1. Rh2O3(II)-type aluminum(III) oxide: MACE-MPA-0 (machine-learned potential) average volume per atom 8.5 Å^3/atom; vs observed: Al2O3 (R-3c): volume = 8.50 Å³/atom (diffraction)
2. HgCr2O4 (I41/amd): r2SCAN average volume per atom 11.7 Å^3/atom; vs observed: HgCr2O4 (Fd-3m): volume = 11.53 Å³/atom (293 K, diffraction)
3. Ga₅Sb₃As₂ (C2, No. 5): PBEsol average volume per atom 26.1 Å^3/atom
4. AgAu (R3̄m, No. 166): EAM (force field) average volume per atom 16.8 Å^3/atom
5. LaFCl₂ (R3m, No. 160): r²SCAN+D3(BJ) average volume per atom 23.8 Å^3/atom
6. Cd₈SeS₃Te₄ (Pm, No. 6), under 4 GPa: r2SCAN average volume per atom 28.4 Å^3/atom
7. stannite Cu2ZnGeSe4 (I-42m): PET-OMAD-S (machine-learned potential) average volume per atom 21.4 Å^3/atom; vs observed: volume = 21.73 Å³/atom (diffraction)
8. Ru₄Co₅ (I4/mmm, No. 139): r2SCAN average volume per atom 12.4 Å^3/atom
9. Zr₃HfP₄ (P3m1, No. 156): PBEsol average volume per atom 18.0 Å^3/atom
10. tantalum disulphide (TaS₂) (R3̄m, No. 166): LDA average volume per atom 18.1 Å^3/atom; vs observed: TaS2 (Fmm2): volume = 35.06 Å³/atom (diffraction)
11. Pt₂Zr₂Te₃Se₅ (Pm, No. 6), +1.6% [010] uniaxial strain: rev-vdW-DF2 average volume per atom 25.2 Å^3/atom
12. dihafnium silicide (Hf₂Si) (I4/mcm, No. 140), -3% [100] uniaxial strain: PET-OMat-S (machine-learned potential) average volume per atom 18.5 Å^3/atom
13. VTiN₂ (R3̄m, No. 166), (0001)-plane biaxial strain: -1.5%: PET-OMat-S (machine-learned potential) average volume per atom 9.0 Å^3/atom
14. CsMg3CdBi3 (Pmm2): r2SCAN average volume per atom 33.9 Å^3/atom
15. Al₂CuSbSe₂ (I4̄m2, No. 119): MS-B86bl average volume per atom 24.5 Å^3/atom
16. C₃₆H₃₀Se₆ (P1̄, No. 2): r²SCAN+D3(BJ) average volume per atom 11.1 Å^3/atom
17. PbCd4S3Se2 (R3m): PET-OMAD-S (machine-learned potential) average volume per atom 27.6 Å^3/atom
18. cubic niobium-three-tin: HSE06 average volume per atom 18.5 Å^3/atom; vs observed: volume = 18.49 Å³/atom (diffraction)
19. K2Pd (P6/mmm): r2SCAN average volume per atom 29.1 Å^3/atom
20. Sc₄BSb₂ (I4/mmm, No. 139): PBEsol average volume per atom 21.2 Å^3/atom
21. Cu3Au-type Cu₃Pt: LDA average volume per atom 12.0 Å^3/atom
22. CuKRbP (P2₁/m, No. 11): SevenNet-l3i5 (machine-learned potential) average volume per atom 28.4 Å^3/atom
23. AlTlRh₄Sc₂ (P4/mmm, No. 123): rev-vdW-DF2 average volume per atom 16.0 Å^3/atom
24. Ru₂DySi₂ (I4/mmm, No. 139): MS-PBEl average volume per atom 16.6 Å^3/atom; vs observed: volume = 16.04 Å³/atom (diffraction)
25. Ag₃Fe₂NiIr (Cm, No. 8): HSE06 average volume per atom 15.2 Å^3/atom
26. NbHf₂Si₂Ge (Cmmm, No. 65): r²SCAN+SOC average volume per atom 17.2 Å^3/atom
27. YLuAsSb (R3m, No. 160): r2SCAN average volume per atom 26.3 Å^3/atom
28. Sn₂CdSe₂Te (Fmmm, No. 69): PET-OMat-S (machine-learned potential) average volume per atom 28.3 Å^3/atom
29. V₂HfC₂ (R3̄m, No. 166): MACE-MPA-0 (machine-learned potential) average volume per atom 11.6 Å^3/atom
30. ZrHfS₂Se₂ (P1, No. 1): rVV10 average volume per atom 24.4 Å^3/atom
31. WHfO₄ (P4̄2₁m, No. 113): PBEsol average volume per atom 11.8 Å^3/atom
32. BaLaFeTaO6 (Cm): SevenNet-0 (machine-learned potential) average volume per atom 13.8 Å^3/atom